Compound	Symmetry	Case	Functional	Remark	Result	observed
AgBr<sub>3</sub>Cl<sub>3</sub>Cs<sub>2</sub>In	Fmm2	neutral chlorine vacancy defect (4-fold site), 30-atom cell, from the pure elements	DFT-PBE	-	E<sub>f</sub> 1.81 eV	-
Al<sub>5</sub>As<sub>2</sub>P<sub>2</sub>Sb	Imm2	silicon-on-phosphorus substitution (site 1 of 2), 1 in 6	DFT-HSE06	doubtful	total spin magnetic moment of the cell 1 μB	-
(110) NaCl-type sodium bromide surface	-	4.3 Å film	DFT-HSE06	-	EA 2.07 eV	NaBr (Fm-3m): electron affinity 0.4 eV (experimental parameter quoted from the review by Poole et al.)
InAlO<sub>3</sub> (indium aluminum oxide)	R32	neutral fluorine in an interstitial position, 40-atom cell, from the pure elements	DFT-PBE	-	E<sub>f</sub> 0.91 eV	-
carborundum	Imm2	gallium-on-silicon substitution, under -3% of biaxial strain in the (110) plane, 1 in 16	DFT (LDA)	doubtful: it includes the strain energy of another functional's geometry	energy of substitution 2.87 eV	-
SSeW	R3m	freestanding sheet, 1 layer	HSE06@PBE	doubtful	E<sub>vac</sub> − E<sub>VBM</sub> 5.27 eV	-
Br<sub>3</sub>CdClMn	-	freestanding sheet	WC	-	magnetic moment 0.83 μB per atom	-
(100) ThCr2Si2-type As<sub>2</sub>BaPd<sub>2</sub> surface	-	9.0 Å film	DFT-PBE	-	near-Fermi-level density of states (DOS, window half-width ≈ 0.2 eV) 0.462 states/eV per atom	-
Al<sub>2</sub>Cu intermetallic	P-3m1	gallium-on-aluminum substitution, under +2% of biaxial strain in the (0001) plane ({111} on the underlying cubic axes), 1 in 18	DFT-PBEsol	-	a-axis length 2.889 Å; length of lattice vector c 6.085 Å; average nearest-neighbor distance at the 12-coordinate dopant site 2.783 Å; change in cell volume per atom -0.078 %	-
ordered SnS<sub>1.5</sub>Se<sub>0.5</sub>	Cm	freestanding sheet, 1 layer	rev-vdW-DF2	doubtful	effective mass of electrons 0.36 m₀	-
RhPtCo<sub>3</sub>Al<sub>10</sub> intermetallic	Pm	neutral cobalt vacancy defect (next to 8 Al, 1 Co and 1 Rh), 30-atom cell, from the pure elements	DFT-PBEsol	-	E<sub>f</sub> 1.94 eV	-
PdNiGe<sub>2</sub> (palladium nickel germanide)	-	thin (100)-oriented layer, about 9 Å thick (on the ordered crystal's own axes), with Co for the outermost Ni	DFT-PBE	-	WF 4.33 eV	-
MnFePd<sub>6</sub> intermetallic	Fm-3m	neutral palladium antisite on the manganese site, 32-atom cell	DFT-PBE	-	near-Fermi-level density of states (DOS, window half-width ≈ 0.4 eV) 0.970 states/eV per atom; spin polarisation of the electronic states near the Fermi level -30.13 %; total spin magnetic moment of the cell 32.7 μB; maximum local spin moment 3.904 μB	-
BaAl<sub>4</sub> intermetallic	I4/mmm	-	DFT-r2SCAN	-	a-axis length 4.559 Å; length of lattice vector c 11.33 Å	a = 4.539, c = 11.17 Å (tetragonal)
C16 NiZr<sub>2</sub>	-	iron-on-nickel substitution, 1 in 8	DFT-PBE	-	energy of substitution 0.62 eV	-
(001) rutile vanadium(IV) oxide surface	P4<sub>2</sub>/mnm	4.3 Å film	DFT-PBE	-	WF 4.93 eV	VO2 (P21/c): work function 4.81 eV